Calculated properties

Calculations on a bct Sn(100) slab (I4/mmm) (9.9 Å thick layer) with PBE yield a workfunction of 4.18 eV. In experiments on Sn (I41/amd), the work function is 4.4 eV ((100) face). Calculations on substitutional cadmium on the bismuth site (CdBi) in a sheet of SnBiSbSe4 (on 1 of 4 sublattice sites) with PBE (remark: doubtful) yield a workfunction of 5.65 eV. Calculations on a trigonal Fe-Ni compound Fe2Ni(10-10) slab (P-3m1) (10.1 Å thick layer) with LDA yield a workfunction of 4.61 eV. Calculations on the (001) surface of W2C (Pbcn) (10.4 Å film) with PBEsol yield a workfunction of 4.02 eV. When W2C (phase not stated) is measured, the work function is 3.85 eV (polycrystal, carburised W wire, phase presumed W2C, Richardson constant A = 0.35 A/cm2/K2, thermionic emission). Calculations on a two-dimensional (2D) nanosheet of rhombohedral MoSTe (R3m) (4 ML) with r2SCAN (remark: doubtful) yield a workfunction of 6.00 eV. Calculations on an orthorhombic NiGe(100) slab (5.3 Å thick layer) with PBEsol yield a workfunction of 4.53 eV. With WC, we obtain for a rhombohedral Fe-Pt compound FePt(11-20) slab (R-3m) (8.1 Å thick layer) a workfunction of 4.63 eV. With PBEsol, we obtain for the (001) facet of orthorhombic molybdenum cobalt boride (MoCo2B4) (Immm) (6.2 Å thick layer) a workfunction of 5.15 eV. Calculations on a two-dimensional (2D) nanosheet of graphite (C) (P63/mmc) (2 ML) with LDA (remark: doubtful) yield a workfunction of 4.51 eV. In experiments on C (graphene monolayer on H-terminated SiC, P63/mmc), the work function is 4.79 eV (monolayer, film, frequency-modulated Kelvin probe force microscopy). Calculations on a tetragonal Al-Cu compound AlCu(110) slab (P4/mmm) (5.9 Å thick layer) with PBEsol yield a workfunction of 4.43 eV. Calculations on a theta-TaN(11-20) slab (P-6m2) (10.2 Å thick layer) with PBE yield a workfunction of 4.42 eV. Experiment gives TaN (phase not stated) a work function of 4.3 eV (film, approximate, gate metal). Calculations on a monoclinic Ag-Cu-In compound AgCuIn6(110) slab (C2/m) (3.9 Å thick layer) with r2SCAN yield a workfunction of 4.26 eV. Calculations on a monoclinic Ge2BiSbTe5(010) slab (Cm) (9.1 Å thick layer) with PBEsol yield a workfunction of 4.62 eV. Calculations on a monoclinic NiCuSe2S2(110) slab (P2/m) (8.7 Å thick layer) with PBE yield a workfunction of 4.92 eV. With PBEsol, we obtain for a rhombohedral GeSb2Te4(10-11) slab (R-3m) (3.7 Å thick layer) a workfunction of 4.89 eV. With LDA, we obtain for a two-dimensional (2D) nanosheet of tungsten molybdenum rhenium sulfide (WMo2ReS8) a workfunction of 4.39 eV. With vdW-DF-cx, we obtain for the (10-10) facet of trigonal zirconium tantalum carbide (ZrTa2C3) (P-3m1) (11.0 Å thick layer) a workfunction of 4.10 eV. With PBE, we obtain for a monoclinic ordered W0.5Mo0.5Si2(100) slab (C2/m) (11.7 Å thick layer) a workfunction of 4.51 eV. Calculations on a two-dimensional (2D) nanosheet of trigonal vanadium selenide (VSe2) (P-3m1) (3 ML) with LDA (remark: not the ground state; doubtful) yield a workfunction of 5.34 eV. Experimentally, VSe2 (P-3m1) has a work function of 5 eV (film, 1 layer, 300 K, synchrotron photoemission). Calculations on the (100) surface of RuCuAl4 (I422) (5.9 Å film) with PBEsol yield a workfunction of 4.13 eV. Calculations on substitutional vanadium on the molybdenum site in a sheet of WMoS2Te2 (16.7% V-doped, at an in-plane biaxial strain of +2.4%) with PBEsol yield a workfunction of 5.12 eV. With PBEsol, we obtain for the (001) facet of cubic tantalum boride (TaB) (Fm-3m) (18.4 Å thick layer) a workfunction of 4.91 eV. As measured, TaB (Cmcm) has a work function of 2.9 eV. Calculations on a tetragonal Ti-Ta-Ru-Co compound TiTaRuCo(110) slab (P4mm) (4.3 Å thick layer) with PBEsol yield a workfunction of 4.40 eV. Calculations on the (100) facet of VO2(R) (4.6 Å thick layer) with LDA yield a workfunction of 5.64 eV. As measured, VO2 (P21/c) has a work function of 4.81 eV. With rVV10, we obtain for a two-dimensional (2D) nanosheet of trigonal ScGe2SbS5 (P3m1) (2 ML) (remark: doubtful) a workfunction of 4.51 eV. Calculations on the (11-20) facet of hexagonal hafnium tungsten nitride (HfWN2) (P-6m2) (8.8 Å thick layer) with PBEsol yield a workfunction of 4.26 eV. Calculations on a rhombohedral SbTiO3(11-20) slab (R3m) (8.5 Å thick layer) with PBEsol yield a workfunction of 3.27 eV. With PBE, we obtain for a (001) film of TiSi2 (about 7 Å thick) a workfunction of 4.43 eV. Calculations on the (110) surface of LiPd2Sn (Fm-3m) (6.6 Å film) with PBEsol yield a workfunction of 4.19 eV. With LDA, we obtain for the (100) facet of tetragonal calcium beryllium germanide (CaBe2Ge2) (P4/nmm) (8.1 Å thick layer) a workfunction of 3.97 eV. With PBE, we obtain for an orthorhombic ordered In0.5Al0.5N(010) slab (Pmn21) (17.7 Å thick layer) a workfunction of 4.97 eV. With PBEsol, we obtain for the (100) surface of Ti2CSi (Pmn21) (4.5 Å film) a workfunction of 3.66 eV.